First-principles data

HSE06 predicts that CFe₆Ge₂ in P6̄2m (remark: doubtful: the cell isn't fully relaxed) has a calculated band gap of 0.0 eV.
PBEsol predicts that NbCu7 in Fm-3m (on the lattice of NbCo7) has a calculated band gap of 0.0 eV.
SevenNet-l3i5 (machine-learned potential) predicts that Cu₂S₃Sn in Immm has a lowest zone-centre optic mode frequency (negative when imaginary) of -77.95 cm⁻¹.
PBEsol+SOC gives AsCu₃ in Pm3̄n a calculated band gap of 0.0 eV.
r2SCAN+D3(BJ) predicts that ordered PtS₀.₂Se₁.₆Te₀.₂ in P3m1 (+2.25% biaxial strain in the (0001) plane, other dimensions held) has a calculated band gap of 0.0 eV.
r2SCAN predicts that La2Rh2PdGe3 in Amm2 has an average volume per atom of 20 Å³ per atom.
PBEsol gives GdCoPb5 in P4/mmm a transverse sound velocity vt of the polycrystalline aggregate of 1.131 km/s and a Debye temperature ΘD from the average sound velocity of 129.4 K.
MACE-MPA-0 (machine-learned potential) gives Ba₂BiO₆Sc in Fm3̄m a formation energy from the elements of -2.6 eV per atom.
optB88-vdW gives CGe₅ in Fmmm (on the lattice of Si5C) a N(E) within ~0.4 eV of EF of 0.158 states/eV per atom.
M11 gives BMg₃N₃ in P4/mmm a calculated Eg (direct) of 6.478 eV.
SevenNet-0 (machine-learned potential) predicts that CoFe₆Si in P4/mmm (+1.5% biaxial strain in the (110) plane) has an average volume per atom of 11 Å³ per atom.
HISS+SOC gives CuS₄W in P2/c (at 4 GPa) a N(E) within ~0.4 eV of EF of 0.359 states/eV per atom.
BEEF-vdW predicts that r-BN in R3m (remark: doubtful: it relaxed to a cell whose proportions differ from the given one's by over 8%) has a calculated Eg (direct) of 4.840 eV. Measurements on BN (hexagonal (layered), P63/mmc) find a smallest direct gap of 6.42 eV (film, 300 K, photocurrent excitation spectroscopy).
PBEsol+DMFT gives Nb4W5 in I4/mmm a highest long-lived on-site d-electron moment in the paramagnetic (PM) phase of 0.000 μ_B, a largest instantaneous d-electron local moment of 1.713 μ_B and a quasiparticle mass enhancement factor m*/mb of 1.042.
HSE06 predicts that perovskite BaO₃Sn has a calculated band gap of 2.5 eV. Experimentally, it has a band gap of 2.99 eV (cubic perovskite, single crystal, 298 K, indirect, melt-grown, undoped, optical absorption).
MACE-MPA-0 (machine-learned potential) predicts that Cd₂GeO₄ in I4/mmm has a GH of 55.86 GPa, a Young's modulus E in the Hill approximation of 148.6 GPa, an elastic tensor component C11 of 192.7 GPa, an elastic tensor component C12 of 90.72 GPa, an elastic tensor component C13 of 130.7 GPa and an elastic tensor component C33 of 259.9 GPa.
HSE06 gives alpha-Cd₃P₂ in P4₂/nmc a calculated Eg (direct) of 0.757 eV. In the lab, it shows a band gap of 0.55 eV (tetragonal).
r2SCAN gives PdRu₃V₈ in P4/mmm (remark: doubtful) an elastic tensor component C44 of 103.9 GPa, a Hill-averaged Poisson ratio of 0.304, a polycrystalline longitudinal elastic wave velocity vl of 6.527 km/s, a transverse sound velocity vt of the polycrystalline aggregate of 3.466 km/s and a Debye temperature ΘD from the average sound velocity of 484.8 K.
PBEsol gives V3Cr4 in R-3 (at 2.5 GPa) a N(E) within ~0.4 eV of EF of 0.840 states/eV per atom.
PBEsol gives FeRh₆Ta in P4/mmm a total magnetic moment per atom of 0.5 μB/atom.
optB88-vdW+SOC gives Mg₅MnS₆ in C2/m a highest spin moment of any atom of 4.282 μ_B and a largest absolute orbital contribution to an atom's magnetic moment of 0.005 μ_B.
BLYP predicts that Ba8InN4 in R-3m (remark: doubtful: the average over energy may be far from the value at the Fermi level itself, and can even change the other way) has a N(E) within ~0.4 eV of EF of 0.532 states/eV per atom.
r2SCAN gives InPd₅Zr₄ in P4/mmm (+2% uniaxial strain along [110], other dimensions held) an average nearest-neighbor distance ⟨dNN⟩ of 2.852 angstrom, a minimum first-shell coordination distance d_min of Zr of 2.796 angstrom and a longest Zr–neighbour distance in the first coordination sphere of 3.389 angstrom.
rVV10 predicts that C₈H₂₆In₂N₄ in P1̄ has an average volume per atom of 9 Å³ per atom.